First-principles data

- In7V8WO28 [C2]: r2SCAN+U volume 13 Å^3/atom
- Mo$_8$O$_{32}$SnZr$_7$ [#82]: r2SCAN+U volume 11 Å^3/atom
- MoSc [#221]: r2SCAN volume 19 Å^3/atom
- monoclinic LaO$_4$Ta: r2SCAN+rVV10 volume 14 Å^3/atom [experimental value: volume = 13.59 Å³/atom (diffraction)]
- CuFeO(PO4) [Pnma]: r2SCAN+U volume 11 Å^3/atom [experimental value: volume = 10.77 Å³/atom (diffraction)]
- NaMo6Se8 [P1]: r2SCANh volume 21 Å^3/atom [experimental value: NaMo6Se8 (R-3): volume = 20.66 Å³/atom (300 K, diffraction)]
- Cu$_2$RuY$_3$ [#123]: r2SCAN volume 20 Å^3/atom
- As$_2$Mg$_2$Zn [#156]: r2SCAN volume 20 Å^3/atom
- monoclinic GaAlO3 [C2/m]: r2SCAN+rVV10 volume 10 Å^3/atom
- LaPa15N16 [Im-3m]: r2SCAN volume 15 Å^3/atom
- ordered InSb$_{0.75}$P$_{0.25}$ [#121]: r2SCAN+rVV10 volume 32 Å^3/atom
- Mg15BeSn16O48 [R3]: r2SCANh volume 11 Å^3/atom
- Ga15AlTe8Se32 [I-4]: HSEsol volume 26 Å^3/atom
- langasite-type Ca$_3$Ga$_3$NbO$_{14}$Si$_2$: r2SCAN volume 12 Å^3/atom
- Cu2Au3 [I4/mmm]: r2SCAN volume 15 Å^3/atom
- Sb$_3$ScSe$_6$ [#11]: r2SCAN+rVV10 volume 27 Å^3/atom
- 6H-AlCaSi: PBEsol volume 22 Å^3/atom
- Si$_3$Ta$_2$V$_3$ [#72]: r2SCAN volume 14 Å^3/atom
- CsCl-type IrGa [Pm-3m]: r2SCAN volume 14 Å^3/atom [experimental value: volume = 13.55 Å³/atom (diffraction)]
- Cu2CdGeS4 [Pc]: r2SCAN volume 20 Å^3/atom [experimental value: Cu2CdGeS4 (Pmn21): volume = 19.85 Å³/atom (diffraction)]
- Hf$_5$NSi$_3$ [#193]: r2SCAN volume 16 Å^3/atom
- full-Heusler Ga$_2$LiRh: r2SCAN+rVV10 volume 13 Å^3/atom [experimental value: volume = 13.55 Å³/atom (diffraction)]
- CaInNSr [#63]: r2SCAN volume 24 Å^3/atom
- ClIrNd [#166]: rev-vdW-DF2 volume 25 Å^3/atom